DFT results

Task: estimate the PET-MAD-S 1.6 (machine-learned potential) result for Pd5Ag4 (I4/mmm).
Answer: volume 15.9 A^3/atom

Q: What does GGA-PBEsol give for zincblende gallium mononitride?
A: The volume is 11.4 A^3/atom.
When GaN (P63mc) is measured, the volume is 11.52 Å³/atom (diffraction).

Task: estimate the r2SCAN+rVV10 result for a neutral selenium antisite on the nickel site in trigonal RhNi3Se8 (P-3m1, #164) (36-atom cell, from the pure elements) (remark: doubtful: it includes the strain energy of another functional's geometry).
Answer: formation energy 1.83 eV

Q: What does HISS give for NiAs-type IrSn (P6_3/mmc, #194)?
A: The DOS within ~0.4 eV of E_F is 0.273 states/eV per atom.

Task: estimate the r²SCAN result for tetragonal Al2Te2Se (I4_1md, #109).
Answer: E_form -0.64 eV/atom

Task: estimate the HSE03 result for the (100) surface of SrBe2PAs (I4mm) (5.6 Å film) (remark: doubtful: the gap is so narrow that the bands may be crossed or inverted).
Answer: computed smallest direct gap 0.192 eV

Q: What does SCAN+rVV10 give for a (11-20) film of CaCu2Al (about 10 Å thick, with Si for the outermost Al)?
A: The DOS within ~0.2 eV of E_F is 0.433 states/eV per atom.

Q: What does r²SCAN give for rhombohedral FrICl2 (R-3m, #166)?
A: The electron band mass is 0.91 m_e.

Q: What does HSE give for a (100)-oriented surface of tetragonal CoPt2Ni (I4/mmm, #139) (5.7 Å film) (remark: doubtful: the cells may be in different spin or electronic states, so their differences needn't come from the stated change)?
A: The DOS within ~0.2 eV of E_F is 0.354 states/eV per atom, the spin polarization near E_F is -43.62 % and the largest local spin magnetic moment μ_spin is 2.605 Bohr magnetons.

Task: estimate the PET-OMat-S (machine-learned potential) result for Fe2Pt4Ni3 (C2/m).
Answer: VRH shear modulus G 101.9 GPa, aggregate Young's modulus Y (VRH) 262.0 GPa, ν_H 0.286, isotropic aggregate V_P 4.720 km s⁻¹, polycrystalline shear wave velocity 2.585 km s⁻¹ and θ_D from elastic constants 365.6 K

Task: estimate the r²SCAN result for the (110) surface of LaPtGeSi (P21/m) (9.0 Å film).
Answer: vacuum work function 3.58 eV

Q: What does GGA-PBEsol give for orthorhombic La2Ni2Ga (Cmmm, #65)?
A: The E_form is -0.44 eV/atom.

Q: What does LDA give for Au substituting for Tl in Cs2NaTlF6 (Fm-3m) (1 in 4)?
A: The net spin magnetization integrated over the cell is 1.999 Bohr magnetons and the largest local spin magnetic moment μ_spin is 1.035 Bohr magnetons.

Q: What does MS-B86bl give for orthorhombic Ta2Ti3Nb4 (Fmmm, #69) (remark: doubtful: it includes the strain energy of another functional's geometry)?
A: The energy relative to the composition-weighted average of Ta5Nb4 and Ti5Nb4 in their Fmmm forms is 24.47 meV per atom.

Q: What does GGA-PBEsol give for orthorhombic Y6RuRh5 (Cmmm, #65) (remark: without LO-TO splitting)?
A: The top zone-centre optical mode is 226 cm⁻¹.

Task: estimate the mBEEF result for the (010) surface of BaAg2Te2 (Pnma) (6.9 Å film) (remark: doubtful: it includes the strain energy of another functional's geometry).
Answer: E_surf 0.39 J m-2

Task: estimate the r²SCAN result for orthorhombic W2Au10Zn3Pd (Amm2, #38).
Answer: DOS within ~0.4 eV of E_F 0.441 states/eV per atom and energy relative to the composition-weighted average of WAu5Pd2 and WAu5Zn2 in their Fmmm forms -21.65 meV per atom

Task: estimate the GGA-PBEsol result for a (001)-oriented surface of tetragonal CaZrP (P4/nmm, #129) (7.7 Å film).
Answer: DOS within ~0.2 eV of E_F 0.296 states/eV per atom

Task: estimate the DSH result for zirconium incorporated on the cadmium sublattice in rhombohedral cadmium metastannate (1 in 8).
Answer: computed E_gap (HOMO-LUMO) 0.000 eV

Q: What does r2SCAN-L give for the neutral vanadium vacancy (next to 2 Pd and 12 V) in tetragonal V7Pd (I4/mmm, #139) (32-atom cell)?
A: The DOS within ~0.4 eV of E_F is 1.195 states/eV per atom.

Q: What does r²SCAN give for orthorhombic SrPb4Se5 (Immm, #71)?
A: The volume is 29.8 A^3/atom.

Task: estimate the PBE0 result for monoclinic cadmium monosulfide (Cm, #8).
Answer: computed band-gap energy 2.81 eV
In the lab, CdS (P63mc) shows a band gap of 2.58 eV (at 1.3 K).

Q: What does r2SCAN+SOC give for Pt substituting for Pd in VPd12 (Im-3) (4.17% Pt)?
A: The DOS within ~0.4 eV of E_F is 1.173 states/eV per atom.

Q: What does HSE give for gallium incorporated on the silicon sublattice (12-fold site) in trigonal Ti10Si7 (P-31m, #162) (1 in 14)?
A: The substitutional energy is 0.95 eV.